Computed values

crystal & symmetry & case & method & remark & result & observed \\
\hline
Ba₂YInTe₅ & P2₁, #4 & - & HSE06@PBE & - & computed widest band gap in the vicinity of the Fermi level 1.394 eV; computed electronic gap between occupied and empty levels 1.394 eV & Ba2YInTe5 (Cmc21): band gap = 1.36 eV (powder, diffuse reflectance) \\
face-centered cubic gold & - & (111) face, 11.8 Å thick film & SevenNet-l3i5 (machine-learned potential) & - & surface formation energy 0.7 J/m² & Au (Fm-3m): mean surface energy = 1.4 J/m² (solid-vapor) \\
Zr₂RuPtNi₂Si₄ & C222, #21 & - & PBE & - & volume per atom 15 Å3/atom & - \\
Ti2SeS & P-6m2 & (11-20) surface, 6.6 Å film & r2SCAN & - & vacuum work function 4.0 eV & - \\
corundum-type gallia & - & (0001) face, 4.5 Å thick film & PBE & - & conduction band minimum below the vacuum level 3.6 eV & Ga2O3 (β): electron affinity = 4 eV (bulk) \\
Ti₃AlN₄ & P3m1, #156 & neutral N vacancy (VN) (site 3 of 4), 32-atom cell, chemical potentials of the pure elements & PBEsol & - & formation energy E_f 4.2 eV & - \\
2H-carborundum & - & (101̄0) face, slab thickness 13.3 Å, H-passivated & PBE & - & VBM depth below vacuum 5.0 eV & - \\
In (indium metal) & I4/mmm, #139 & - & PBEsol & - & volume per atom 25 Å3/atom & volume = 25.49 Å³/atom (diffraction) \\
BaSrO2 & - & (11-20) film, about 8 Å thick ({110} on the underlying cubic axes), with Pb for the outermost Ba & r2SCAN & - & VBM depth below vacuum 4.1 eV & - \\
ordered HfSn₀.₅Si₀.₅O₄ & I4̄m2, #119 & neutral Sn antisite on the Hf site (SnHf) (8-fold site), 24-atom cell, chemical potentials of the pure elements & PBEsol & doubtful: it includes the strain energy of another functional's geometry & formation energy E_f 6.5 eV & - \\
Ba₃P₄ & Cc, #9 & neutral Ba vacancy (VBa) (site 2 of 2), calculated in a cell of 28 atoms & PBE+D3(BJ) & doubtful: the moment doesn't fit the electron count, so bands are partly filled on this k-mesh & net spin magnetisation per cell 0.993 μB; largest atomic spin magnetic moment 0.140 μB & - \\
cubic rubidium hexafluorogermanate & - & - & PBE & - & formation energy per atom -2.8 eV/atom & - \\